Computed values

* TaWSi$_{4}$ (space group P4/mmm): DFT-PBEsol intrinsic resistivity at 300 K 14.7 μΩ cm
* LaSc$_{3}$As$_{4}$ (space group Pm$\bar{3}$m): DFT-PBEsol shear sound speed (polycrystalline) 3.033 km s⁻¹, Debye temperature derived from elastic moduli 355.9 K
* rock-salt cesium fluoride, P = 6 GPa: DFT-PBEsol (remark: without LO-TO splitting) highest phonon wavenumber at q = 0 (without LO–TO splitting) 178 1/cm; vs measured: CsF (Fm-3m): highest zone-centre phonon 127 cm⁻¹ (film, far-infrared transmission)
* Sc2InN3 (space group I4/mmm), -2.4% uniaxial strain along [001]: DFT-PBEsol modulus of rigidity (Hill average) 135.8 GPa, Young's modulus (Voigt–Reuss–Hill average) 334.9 GPa, stiffness matrix element C11 382.9 GPa, stiffness matrix element C12 78.81 GPa, stiffness matrix element C13 137.1 GPa
* Al$_{2}$PSb (space group P3m1), P = 1 GPa: r²SCAN+D4 m$_{e}$* 0.19 m_0
* Be2AlRh3 (space group P-3m1): DFT (LDA) mean density of states in a window of roughly ±0.4 eV centred on E$_{F}$ 0.380 states/eV per atom, mixing enthalpy with respect to Pm$\bar{3}$m BeRh and Pm$\bar{3}$m AlRh -3.699 meV per atom
* zinc-blende ZnO, (001)-plane biaxial strain: -2%: DFT-PBEsol theoretical bandgap 0.59 eV; vs measured: unstrained ZnO (zinc blende, F-43m): band gap 3.27 eV
* WAlC$_{2}$ (space group P3m1): WC mean density of states in a window of roughly ±0.2 eV centred on E$_{F}$ 0.430 states/eV per atom, average Fermi velocity 3.240 10⁵ m/s